Calculated properties

[MACE-MPA-0 (machine-learned potential)] NaLaZr2O6 (Fm-3m): ΔE relative to Amm2 = 108.4 meV atom⁻¹
[r²SCAN] Cd6Sb3As (R-3m): electronic DOS in a window of about ±0.2 eV centered on the Fermi energy = 0.280 states/eV per atom
[HSEsol] Hf2TiSnS8, two-dimensional crystal, +1.5% uniaxial strain in its plane, at right angles to a shortest lattice vector: calculated E_g (direct) = 1.740 eV
[PBE] Zn2SSe (P3m1), -1.5% uniaxial strain along [11-20]: cell volume per atom = 21.7 Å^3/atom
[PBE] RbAsF6 (R-3), -2.4% uniaxial strain along [0001] (remark: doubtful): hole conductivity effective mass (directional harmonic mean) = 6.914 m0
[WC] Zn2SO (Cm), +1.5% shear strain between [001] and [100]: calculated E_g (direct) = 1.182 eV
[PBE+D3(BJ)] Mo2PS2 (R-3m), at 3 GPa: electronic DOS in a window of about ±0.2 eV centered on the Fermi energy = 0.648 states/eV per atom
[PET-MAD-S 1.6 (machine-learned potential)] NaCdP (P63mc): lowest optical phonon frequency at Γ (imaginary shown as negative) = 32.81 cm⁻¹
[LDA] L10 PdPt (P4/mmm): calculated density = 17.28 g/cc, mean nearest-neighbor separation = 2.735 Å
[AM05] TlKAs2F12 (P-1): conduction-band effective mass = 0.95 m0
[HSE06+D3(BJ)-ATM] LuAgTa4O12 (P-1): calculated band gap E_g = 3.93 eV
[PBE] HfS2, two-dimensional crystal: calculated band gap E_g = 1.31 eV
[PBE] WMoS4, two-dimensional crystal, +1.5% biaxial strain in its plane: electron affinity (EA) = 4.32 eV
[vdW-DF-C09] Ti2Ni2GeSi (Pmn21) (remark: doubtful: the average over energy may be far from the value at the Fermi level itself, and can even change the other way): electronic DOS in a window of about ±0.4 eV centered on the Fermi energy = 0.559 states/eV per atom
[r²SCAN] ZrSiN2O (Cc): average distance from the Zr site to its 4 nearest neighbors = 2.078 Å
[LDA] Pb4C3Ge (P3m1): electronic DOS in a window of about ±0.2 eV centered on the Fermi energy = 0.271 states/eV per atom
[MACE-MPA-0 (machine-learned potential)] VRuS4 (P21/c), at 5 GPa: cell volume per atom = 15.2 Å^3/atom
[LDA] TaNbC2 (P4/mmm) (remark: doubtful): electronic DOS in a window of about ±0.2 eV centered on the Fermi energy = 0.333 states/eV per atom
[PBEsol] SrTiO3 (Amm2), +0.8% uniaxial strain along [100] (remark: without LO-TO splitting): ω_max(Γ) = 542 cm⁻¹ [expt.: unstrained SrTiO3 (cubic perovskite, Pm-3m): highest zone-centre phonon 546 cm⁻¹ (earlier experimental reports)]
[LDA] L12 PtNi3 (Pm-3m), at 8 GPa: net magnetization = 0.48 μ_B/atom [expt.: PtNi3 (Cu3Au type (L1_2), ordered, Pm-3m) at ambient pressure: saturation moment per atom 0.38 μB (annealed, ordered; extrapolated to 0 K)]
[vdW-DF-C09] LuYIn4Ga2 (Pmm2), +1% biaxial strain in the (001) plane: cell volume per atom = 22.3 Å^3/atom
[PBE] AgAl3 (C2/m): a-axis lattice constant = 9.528 Å, unit-cell edge length b = 2.895 Å, unit-cell parameter c = 4.960 Å, calculated density = 4.651 g/cc, mean nearest-neighbor separation = 2.853 Å, β (conventional cell) = 99.83 deg
[r²SCAN] SnGeSiSe6 (Cc): cell volume per atom = 28.6 Å^3/atom
[LDA+U] NiClI, two-dimensional crystal: net magnetization = 0.67 μ_B/atom